At the BEEF-vdW level, cubic WMo2Cr (F-43m) ((001) plane strained biaxially by -2.25%) shows a frequency of the lowest Γ-point optical mode (negative values denote imaginary frequencies) of 175.2 cm⁻¹. At the GGA-PBEsol level, tetragonal KAcPb2Se4 (I4/mmm) (remark: doubtful) shows a ⟨ε_∞⟩ of 12.14 and an isotropically averaged refractive index n(λ → ∞) of 3.484. At the r²SCAN level, tetragonal LaY2AlC (P4/mmm) shows an average volume per atom of 25 Å^3/atom. As measured, unstrained GaN (P63mc) has a volume of 11.52 Å³/atom (diffraction). According to Tersoff (force field), rhombohedral GaN (R3m) ((0001) plane strained biaxially by -0.8%) has an average volume per atom of 11 Å^3/atom.